Calculated properties

Compound & Space group & System & Functional & Remark & Result & lab value \\
\hline
Be4TeSe3 & I-42m & As on Se's site & r²SCAN, against HSE06's band edges & - & acceptor level above the VBM 1.12 eV; depth of the deepest CTL from the closest band edge 1.12 eV; photon energy at the acceptor emission maximum 1.57 eV; classical energy barrier to non-radiative capture at the defect 1.48 eV & - \\
CaHf2SnS6 & Pmc21 & - & DFT-HSE06 & - & theoretical direct gap Eg^dir 1.86 eV & - \\
Pd5Ni4Ti2Sc & #123 & (113) slab, non-spin-polarized & DFT-r2SCAN & - & WF 4.70 eV & - \\
PdSe2 & C2/c & - & r²SCAN+rVV10 & - & average volume per atom 20.4 Å³/atom & PdSe2 (Pbca): volume = 21.20 Å³/atom (diffraction) \\
6H-BaGeO3 & P63/mmc & (11-22) surface & DFT-r2SCAN & - & surface energy γ 0.84 J/m^2 & - \\
Ta2HfCdO8 & #15 & - & DFT-HSE06 & - & theoretical band gap 5.68 eV & - \\
Re4Au3PdN8 & #194 & - & DFT-PBEsol & - & rigidity modulus 124 GPa; Young's modulus of elasticity 325 GPa & - \\
ZnAg2SiS4 & #82 & - & r²SCAN+rVV10 & - & ΔHf -0.60 eV per atom & - \\
GaInAuAgO4 & #11 & - & DFT-HSE06 & - & magnetic moment per atom 0.00 Bohr magnetons per atom & - \\
Ta8PdSr11O32 & #3 & - & DFT-HSE06 & - & theoretical band gap 3.32 eV & - \\
CoCl2 & #137 & - & r²SCAN+U+rVV10 & - & mass per unit volume 3.03 g cm⁻³ & CoCl2 (hexagonal, R-3m): density = 3.36 g/cm³ (298 K) \\
Bi2Rh & #14 & (11-1) slab & r²SCAN+rVV10 & - & surface energy γ 1.06 J/m^2 & - \\
CaSb3S3Br5 & #6 & (100) slab & r²SCAN+rVV10 & - & surface energy γ 0.22 J/m^2 & - \\
Chevrel-phase Mo6LaSe8 & - & - & DFT-r2SCAN & - & equilibrium crystal shape (ECS) elongation 1.21; flatness of the equilibrium crystal habit 1; Wulff area ratio A_{hkl}/A_total for the dominant form 45 %; area-weighted mean surface energy from the Wulff construction 0.52 J/m^2; E_form (5 nm NP) -0.805 eV per atom; equilibrium crystal shape (ECS) sphericity Ψ 0.93 & - \\
Al5Sc3O12 & #230 & (100) slab, differently terminated & DFT-r2SCAN & may be polar & surface energy γ 2.57 J/m^2 & - \\
Ni5Pd3 & P4/mmm & - & DFT-r2SCAN & the magnetic order is undecided & maximum local moment m_max 0.89 μ_B; saturation magnetisation μ_0M_s 0.53 T; modulus of the electron spin polarization P(EF) 69 %; ferromagnetic stabilization energy relative to the lowest competing magnetic order 2 meV per magnetic atom & - \\